DFT results

| Crystal | Symmetry | Case | Functional | Remark | Result | expt. |
|---|---|---|---|---|---|---|
| AgAlSe2 | P-4m2 | -1.5% biaxial strain in the (001) plane | RS-DDH | - | calculated lowest direct bandgap 1.845 eV | unstrained AgAlSe2 (I-42d): band gap = 2.7 eV (powder, diffuse reflectance) |
| ordered Zn0.25Mg0.75S0.75Se0.25 | R3m, rhombohedral | - | r²SCAN | - | unit-cell edge length a 3.999 Å; c 39.38 Å; mass per unit volume 2.864 g/cm^3; average distance from each atom to its closest neighbor 2.423 Å; shortest Se–neighbor distance in the first coordination shell 2.515 Å; maximum distance from Se to its first-shell neighbors 2.568 Å | - |
| GaB3N4 | Pm, monoclinic | - | GGA-PBEsol | - | ΔEf -0.8 eV atom⁻¹ | - |
| Mg2Ir3Sb | P-3m1, trigonal | - | HSE | - | ΔEf -0.5 eV atom⁻¹ | - |
| CdZr2N | R3m, rhombohedral | - | optB86b-vdW | doubtful: it includes the strain energy of another functional's geometry | ΔEf -1.1 eV atom⁻¹ | - |
| YLuNb2O8 | I-4, tetragonal | - | SevenNet-l3i5 (machine-learned potential) | - | ΔEf -3.1 eV atom⁻¹ | - |
| Nb2W5 | R-3m | +1% biaxial strain in the (0001) plane | rev-vdW-DF2 | - | V/N 17 Å^3/atom | - |
| SnSi2 | I41/amd, tetragonal | +1.6% biaxial strain in the (110) plane, other dimensions held | HSE | - | calculated energy gap 0.6 eV | - |
| Rh2Ru | Immm, orthorhombic | - | HSE | doubtful: it includes the strain energy of another functional's geometry | ΔEf 0.0 eV atom⁻¹ | - |
| SnCuGe | F-43m, cubic | - | revTPSS | - | V/N 19 Å^3/atom | - |
| Ba2BiNbO6 | R-3, rhombohedral | - | GGA-PBEsol | - | frequency of the lowest Γ-point optical mode (negative values denote imaginary frequencies) 15.31 cm^-1; one-third of the trace of the high-frequency dielectric tensor 6.057; n∞ (orientational average) 2.461; birefringence Δn (ne − no) -0.024 | - |
| SrCa5O6 | C2/m, monoclinic | -1.5% biaxial strain in the (001) plane, other dimensions held | HISS | - | calculated lowest direct bandgap 6.317 eV | - |
| Zr3Ir2RhAl3 | P-62m, hexagonal | - | M06-SX | - | density of states N(E) averaged over approximately EF ± 0.2 eV 0.353 states/eV per atom | - |
| TaTi2SiC4 | P3m1, trigonal | -1.6% uniaxial strain along [0001] | HSEsol | - | calculated energy gap 0.0 eV | - |
| Ca2AgPt3 | R-3m, rhombohedral | - | GGA-PBEsol | - | compression modulus 128 GPa | - |
| AlCu | P6/mmm, hexagonal | +2.4% uniaxial strain along [1-100], other dimensions held | HSEsol | - | calculated energy gap 0.0 eV | unstrained AlCu (body-centered orthorhombic): band gap = 0 eV (metallic, no gap) |
| MgVGe | P4/nmm, tetragonal | at 4 GPa | GGA-PBEsol | - | frequency of the lowest Γ-point optical mode (negative values denote imaginary frequencies) 131.9 cm^-1 | - |
| ordered Sr1.5Ca2.5RuN4 | P1, triclinic | - | r²SCAN | - | highest zone-center phonon frequency of the computed cell 726.6 cm^-1 | - |
| Hf4InGaN2 | P-6m2 | - | GGA-PBEsol | without LO-TO splitting | highest phonon wavenumber at q = 0 (without LO–TO splitting) 544 cm^-1 | - |
| r-BN | - | at 2 GPa | PBEsol on HSE06 bands with spin–orbit coupling | - | orientation-averaged electron mobility at 300 K 287.2 cm² V⁻¹ s⁻¹; basal-plane component of the electron mobility tensor at 300 K 337.4 cm² V⁻¹ s⁻¹; electron mobility along the c axis at 300 K 186.7 cm² V⁻¹ s⁻¹; hole mobility μh at 300 K (averaged over directions) 139.4 cm² V⁻¹ s⁻¹; μh,ab (300 K) 191.4 cm² V⁻¹ s⁻¹; hole drift mobility μp (∥ c, T = 300 K) 35.49 cm² V⁻¹ s⁻¹ | BN (F-43m) at ambient pressure: electron mobility = 825 cm²/(V s) (295 K, Hall mobility, Hall effect); BN (cubic, F-43m): hole mobility = 500 cm²/(V s) (5e+18 carriers per cm³, Hall mobility, p-type), hole mobility = 500 cm²/(V s) (300 K, p-type, acceptor concentration 5e18 cm-3); BN (cubic, F-43m) at ambient pressure: electron mobility = 200 cm²/(V s) (300 K); BN (zincblende, F-43m): electron mobility = 200 cm²/(V s) (n-type, highest achieved, donor density 6e16 cm-3) |
| MoCu4Al3 | P4/mmm, tetragonal | on the lattice of MoRu4Al3 | vdW-DF-cx | - | density of states N(E) averaged over approximately EF ± 0.2 eV 0.655 states/eV per atom; degree of spin polarisation around EF 17.10 %; maximum site-projected spin moment 0.310 μ_B | - |
| RuSn4P4 | P1, triclinic | - | rev-vdW-DF2 | - | harmonic average of the effective mass of holes over crystal directions 0.917 m_0 | - |
| GdSnC | P4/nmm, tetragonal | - | MACE-MPA-0 (machine-learned potential) | - | V/N 21 Å^3/atom | - |
| SrN6 | Fddd, orthorhombic | at 5 GPa | HSE | - | calculated lowest direct bandgap 5.075 eV | - |